Within PET-MAD-S 1.6 (machine-learned potential), orthorhombic ordered Si0.5Ge0.5 (Iba2, orthorhombic) is found to have a mean atomic volume of 19.6 Å^3/atom. Within r2SCAN, tetragonal BaLaCuS4 (I4mm, tetragonal) is found to have a mean atomic volume of 22.5 Å^3/atom. EuAg2GaGe (I4mm) was studied in HSE06, where its mean atomic volume equals 21.6 Å^3/atom. orthorhombic Mg2NiO3 (Immm, orthorhombic) (-1.5% uniaxial deformation along [100]) was studied in MACE-MPA-0 (machine-learned potential), where its mean atomic volume equals 9.5 Å^3/atom. orthorhombic AlGa3AsSb3 (Pmm2, orthorhombic) was studied in HSE06, where its mean atomic volume equals 27.4 Å^3/atom. monoclinic BaSrSn2Se4 (P2/m, monoclinic) was studied in PBEsol, where its mean atomic volume equals 29.7 Å^3/atom. trigonal Sr3Ti2SnO9 (P-3m1, trigonal) (-3.6% uniaxial deformation along [11-20]) was studied in rigid-ion Morse (force field), where its mean atomic volume equals 12.3 Å^3/atom. cubic Nb3W5 (Im-3m, cubic) was studied in PBEsol, where its mean atomic volume equals 16.3 Å^3/atom. orthorhombic Pt3ZnO6 (Cmmm, orthorhombic) was studied in PBEsol, where its mean atomic volume equals 11.1 Å^3/atom. Within SevenNet-l3i5 (machine-learned potential), rhombohedral MgZn4Se2Te3 (R3m, rhombohedral) (-2% uniaxial deformation along [1-100]) is found to have a mean atomic volume of 27.9 Å^3/atom. tetragonal MoNiCu2 (P4mm, tetragonal) was studied in r2SCAN, where its mean atomic volume equals 12.2 Å^3/atom. Zn4Se3Te (Cm) was studied in r2SCAN, where its mean atomic volume equals 24.2 Å^3/atom. Within LDA, rhombohedral InSbO2 (R-3m, rhombohedral) is found to have a mean atomic volume of 15.8 Å^3/atom. Within HISS, orthorhombic ordered In0.75Ga0.25Se (Cmcm, orthorhombic) is found to have a mean atomic volume of 28.3 Å^3/atom. Within r2SCAN+SOC, hexagonal LaPdAl (P-6m2, hexagonal) is found to have a mean atomic volume of 23.7 Å^3/atom. Within r2SCAN+SOC, tetragonal ditantalum silicide (Ta2Si) (I4/mcm, tetragonal) is found to have a mean atomic volume of 16.0 Å^3/atom. Sr3As2 (P-3m1) was studied in PET-MAD-S 1.6 (machine-learned potential) (remark: doubtful: it relaxed to a cell whose proportions differ from the given one's by over 8%), where its mean atomic volume equals 33.7 Å^3/atom. Within HSE12, tetragonal Mo2NbSi2 (P4/mbm, tetragonal) is found to have a mean atomic volume of 14.5 Å^3/atom. Experiment gives SrZrO3 (Pnma) a volume of 13.79 Å³/atom (diffraction). tetragonal SrZrO3 (I4/mcm) was studied in vdW-DF3-opt1, where its mean atomic volume equals 13.8 Å^3/atom. Within r2SCAN, orthorhombic gallium vanadate (GaVO4) (Cmcm, orthorhombic) is found to have a mean atomic volume of 11.5 Å^3/atom. Within PBEsol, hexagonal MoAlB4 (P6/mmm, hexagonal) is found to have a mean atomic volume of 8.5 Å^3/atom. Within MACE-MPA-0 (machine-learned potential), TiW3CN3 (Amm2) is found to have a mean atomic volume of 9.9 Å^3/atom. Within PET-OMAD-S (machine-learned potential), Mg2PtAg (P4/mmm) is found to have a mean atomic volume of 16.5 Å^3/atom. tetragonal MgNb2Si2 (P4/mbm, tetragonal) was studied in SOGGA, where its mean atomic volume equals 15.7 Å^3/atom. monoclinic ordered Sn0.2Si0.8 (C2/m, monoclinic) was studied in r2SCAN, where its mean atomic volume equals 22.7 Å^3/atom. Within optPBE-vdW, hexagonal Ru4RhPt (P-6m2, hexagonal) is found to have a mean atomic volume of 14.3 Å^3/atom. Within mBEEF, HfZrTa2Ge2 (I4mm) is found to have a mean atomic volume of 17.9 Å^3/atom. Within HSE06, Cs2SN2 (R-3m) is found to have a mean atomic volume of 30.0 Å^3/atom. Within SevenNet-l3i5+D3(BJ) (machine-learned potential), tetragonal LaAuO (P4/nmm, tetragonal) is found to have a mean atomic volume of 20.1 Å^3/atom. Within Stillinger-Weber (force field), monoclinic CdHgZn2Te2Se2 (Cm, monoclinic) is found to have a mean atomic volume of 28.1 Å^3/atom. Within r2SCAN, orthorhombic Ba2CdO3 (Immm, orthorhombic) is found to have a mean atomic volume of 18.2 Å^3/atom. Within r2SCAN, cubic Hf3TiRh4As4 (P-43m, cubic) is found to have a mean atomic volume of 18.0 Å^3/atom.